First-principles data

RbYTl2Cl6 (R3), neutral Y interstitial, 30-atom cell by PBEsol -> net spin magnetization integrated over the cell 1 μ_B, maximum spin magnetic moment on a single atom 0.178 μ_B
monoclinic Rb2TlInI4 (rubidium thallium indium iodide) (P2/m), Br atom occupying an I lattice site (BrI) (next to 2 In, 3 Rb and 1 Tl), 1/16 substitution by HSE06 -> unit-cell edge length a 8.874 angstrom, lattice constant b 5.125 angstrom, c-axis lattice parameter 8.874 angstrom, doped-site bond distance d_avg, averaged over the 6 nearest neighbours 3.516 angstrom, relative change in volume per atom -0.990 %
TaPt2 (Pnma), (001) surface, 4.3 Å film by HSE06 -> calculated band-gap energy 0.0 eV
trigonal InAl2P2Sb (P3m1), (11-20)-oriented surface, 4.1 Å slab by HSE12 (remark: doubtful: this k-mesh is coarse for a metal) -> ionization potential (IP) 6.1 eV
LaCu2Zn2 (I4/mmm), Pt substituting for Cu, 1 in 10 by optB88-vdW -> DOS within ~0.4 eV of EF 0.607 states/eV per atom
trigonal CsRbZn2P2 (cesium rubidium zinc phosphide) (P-3m1) by HLE16 -> me* 0.19 m₀
SrAuCuSi2 (I-4m2), Ni substituting for Cu, 1 in 5 by HISS -> DOS within ~0.4 eV of EF 0.281 states/eV per atom
ScBiSe (P4/nmm), (110) surface, 10.8 Å film by r2SCAN -> DOS within ~0.2 eV of EF 0.489 states/eV per atom
hexagonal MoRu4Co intermetallic (P-6m2), (11-20)-oriented surface, 4.0 Å slab by r2SCAN -> surface formation energy 2.9 J m⁻²
BaNiGe (barium nickel germanide), (001) thin film, thickness: approx. 8 Å, indexing: ordered cell by r2SCAN -> DOS within ~0.2 eV of EF 0.769 states/eV per atom
L10 FeNi, (110)-oriented surface, 5.2 Å slab by PBEsol -> DOS within ~0.2 eV of EF 1.035 states/eV per atom, spin polarization near the Fermi level -57.82 %, maximum spin magnetic moment on a single atom 2.923 μ_B
rhombohedral Ca4IrO6 (R-3c), Bi incorporated on the Ir sublattice, 1 in 4 by r²SCANh -> calculated widest gap in the density of states around EF 1.655 eV, calculated electronic gap between occupied and empty levels 0.575 eV, net spin magnetization integrated over the cell 2 μ_B, maximum spin magnetic moment on a single atom 0.943 μ_B
hexagonal Hf2S (hafnium sulfide) (P63/mmc), Y atom occupying a Hf lattice site (YHf), 1/16 substitution by HSE06 -> DOS within ~0.4 eV of EF 0.267 states/eV per atom
orthorhombic BaCo2Ga5 intermetallic (Immm), (100)-oriented surface, 8.1 Å slab by PBEsol (remark: doubtful) -> DOS within ~0.2 eV of EF 0.626 states/eV per atom
Ca5Ga2Al (Fmmm), neutral Ca vacancy (8-fold site), 32-atom cell, from the pure elements by rev-vdW-DF2 (remark: doubtful: it includes the strain energy of another functional's geometry) -> ΔEf 2.1 eV
RbSbS2 (P-1), (001) surface, 11.5 Å film by TM (remark: doubtful: it includes the strain energy of another functional's geometry) -> surface formation energy 0.2 J m⁻²
monoclinic Ag2Te3Mo3O16 (C2), neutral interstitial Te (Te_i), 24-atom simulation cell by r2SCAN (remark: doubtful: the result may have an error that comes from the set-up or the analysis) -> maximum change in position of a host atom 2.897 angstrom
tetragonal Ti6CoCu intermetallic (I4/mmm), (100)-oriented surface, 10.5 Å slab by r2SCAN -> work function φ 3.9 eV
orthorhombic Tl2Cu2GeTe4 (Fmm2), (110)-oriented surface, 12.4 Å slab by MACE-MPA-0 (machine-learned potential) -> surface formation energy 0.1 J m⁻²
BaAlSiF (P4/nmm), (100) surface, 4.2 Å film by PBEsol -> electron affinity χ 3.3 eV
Cu3AgO4 (Fmmm) by r2SCAN -> compression modulus 150 GPa
orthorhombic AgSn5 intermetallic (Fmmm), neutral antisite Sn on the Ag sublattice (SnAg), 24-atom simulation cell by PBEsol -> mean outward relaxation of the nearest neighbours around the defect 0.186 angstrom, maximum change in position of a host atom 0.303 angstrom
orthorhombic In3Al2N2P3 (Imm2), (100)-oriented surface, 5.6 Å slab by HSE06 -> ionization potential (IP) 5.3 eV
HfZr2MoC4 (R3m) by PBEsol (remark: without LO-TO splitting) -> highest Γ-point phonon frequency 674 cm⁻¹
rock-salt PbTe, (110)-oriented surface, 13.7 Å slab by PBEsol -> ionization potential (IP) 4.7 eV [experiment: PbTe (Fm-3m): ionisation energy = 5 eV (sum of gap and electron affinity)]
hexagonal SnCo3Ge2 (tin cobalt germanide) (P6/mmm), In atom occupying a Sn lattice site (InSn), 1/6 substitution by r2SCAN -> DOS within ~0.4 eV of EF 0.487 states/eV per atom
TiRu3Al2 intermetallic, (010) thin film, ~13 Å thick ({110} of the parent cubic lattice) by HSE06 -> calculated band-gap energy 0.0 eV
trigonal Zn15CdS10Te6 (P3m1), middle one of the dopant pairs by r²SCAN+SOC (remark: doubtful: it includes the strain energy of another functional's geometry) -> binding energy Eb of the defect pair (negative for attraction) -0.040 eV
trigonal TiMoAlN (titanium molybdenum aluminum nitride) (P-3m1), neutral Mo monovacancy (VMo), 32-atom simulation cell by PBEsol -> DOS within ~0.4 eV of EF 0.453 states/eV per atom
rhombohedral AgTl2I3 (silver thallium iodide) (R-3), Cl atom occupying an I lattice site (ClI) (1-fold site), 1/18 substitution by r2SCAN -> unit-cell edge length a 10.55 angstrom, c-axis lattice parameter 19.95 angstrom, mean shortest interatomic distance from the doping site 2.529 angstrom, relative change in volume per atom -1.340 %
orthorhombic Na3Sr2CaSb2Bi (Amm2), (010)-oriented surface, 13.9 Å slab by vdW-DF2 (remark: doubtful: it includes the strain energy of another functional's geometry) -> surface formation energy 0.6 J m⁻²
3R-WS2 (R3m), sheet, 2 layers by evGW0@r²SCAN -> calculated band-gap energy 2.3 eV [experiment: WS2 (R3m): band gap = 2.38 eV (nanostructure, 1 layer, 295 K, scanning tunnelling spectroscopy)]